Computed values

* BaIrNiSi2 (I-4m2, no. 119): MACE-MPA-0 (machine-learned potential) C44 46.31 GPa, ν_VRH 0.298, longitudinal acoustic velocity (polycrystalline average) 4.113 km/s, polycrystalline shear wave velocity 2.208 km/s, Debye temperature Θ_D from the average sound velocity 268.3 K
* Zr2PdZn2 (P4/mbm), (101) surface, 10.0 Å film: vdW-DF-C09 workfunction 3.2 eV
* NbCoAs (Pnma), (010) surface, 7.4 Å film: DFT-PBEsol workfunction 4.4 eV
* CsAuTe (Pmma, no. 51): PET-OMat-S (machine-learned potential) average volume per atom 43 Å3/atom; vs experiment: volume = 39.55 Å³/atom (diffraction)
* Sr2Ir3PtGa4 (P-4m2, no. 115), Pt_i⁰, relative to the pure elements, supercell of 30 atoms: TM (remark: doubtful: it includes the strain energy of another functional's geometry) E_f 1.5 eV
* InAl2As3 (Cc, no. 9): PET-OMat-S (machine-learned potential) ΔH_f -0.4 eV per atom
* V5Al3 (C2/m): DFT-HSE06 electronic DOS in a window of about ±0.4 eV centered on the Fermi energy 0.510 states/eV per atom
* ilmenite-type lithium niobate, Bi_Nb, 1 of 8 replaced: DFT-r2SCAN lattice parameter a 5.246 angstrom, c-axis lattice parameter 14.26 angstrom, mean distance between the dopant and its 6 nearest neighbours 2.116 angstrom, atomic volume change ΔΩ/Ω_0 1.639 %
* wolframite-type MgWO4 (P2/c), Mo substituting for Mg, 1 in 4: DFT-r2SCAN lattice parameter a 4.690 angstrom, length of lattice vector b 5.682 angstrom, c-axis lattice parameter 4.989 angstrom, mean distance between the dopant and its 6 nearest neighbours 2.093 angstrom, atomic volume change ΔΩ/Ω_0 1.383 %
* vanadium oxydifluoride (VOF2) (Imm2, no. 44), atomically thin sheet, 1 monolayer: rev-vdW-DF2 total magnetic moment per atom 0.2 μB/atom
* GaB4As2P2Sb (P1, no. 1): DFT-HSE06 average volume per atom 15 Å3/atom
* CsMgTlTe2 (C2/m, no. 12): PET-MAD-S 1.6+D3(BJ) (machine-learned potential) VRH shear modulus G 9.50 GPa, Young's modulus (Voigt–Reuss–Hill average) 23.96 GPa, ν_VRH 0.261, longitudinal acoustic velocity (polycrystalline average) 2.373 km/s, polycrystalline shear wave velocity 1.350 km/s, Debye temperature Θ_D from the average sound velocity 131.4 K
* stannite-type copper zinc germanium sulfide, Se_Cu, 1 of 8 replaced: DFT-r2SCAN lattice parameter a 5.302 angstrom, c-axis lattice parameter 10.83 angstrom, mean distance between the dopant and its 4 nearest neighbours 2.641 angstrom, atomic volume change ΔΩ/Ω_0 2.674 %
* La2Y3Pd2 (P-1, no. 2): DFT-r2SCAN average volume per atom 28 Å3/atom
* InGaAlP3 (P1, no. 1): DFT-r2SCAN lattice parameter a 3.959 angstrom, length of lattice vector b 6.878 angstrom, c-axis lattice parameter 10.48 angstrom
* Ta3W2Mo (Cmmm, no. 65), (010) surface plane, t_film = 20.3 Å: TASK workfunction 4.5 eV
* Mg5Ga4Al4 (P-1, no. 2), V_Mg⁰ (4-fold site), supercell size: 26 atoms: HSEsol electronic DOS in a window of about ±0.4 eV centered on the Fermi energy 0.367 states/eV per atom
* Hf4Ni3P8 (P-4m2, no. 115), Se_P (site 3 of 4), x_Se = 6.25%: DFT-r2SCAN electronic DOS in a window of about ±0.4 eV centered on the Fermi energy 0.396 states/eV per atom
* Ta2V3Cu (R-3m): DFT-HSE06 average volume per atom 15 Å3/atom
* ScIrCoSn (F-43m, no. 216): mTASK total magnetic moment per atom 0.3 μB/atom
* Cs4Ag2PBi (Amm2, no. 38), Bi_Ag⁰, supercell size: 32 atoms: HISS computed maximum gap around the Fermi energy 1.071 eV, computed HOMO-LUMO energy gap ΔE_HL 1.071 eV
* Ta4AlSi (I422), (100) surface, 6.2 Å film: HSE12s computed bandgap energy 0.0 eV
* W2B3 (Imm2): DFT-HSE06 (remark: doubtful: it includes the strain energy of another functional's geometry) ΔH_f -0.3 eV per atom
* damiaoite (PtIn2): DFT-PBEsol average volume per atom 21 Å3/atom; vs experiment: volume = 21.48 Å³/atom (diffraction)